rock-salt YN (Fm-3m), (001) plane strained biaxially by +1.6%
functional: LDA
volume: 14.3 A^3/atom
experiment: unstrained YN (Fm-3m): volume 14.65 Å³/atom (diffraction)

BiSeI (Pnma), -0.8% uniaxial strain along [010]
functional: PBE+D3(BJ)
conduction-band effective mass: 0.26 m₀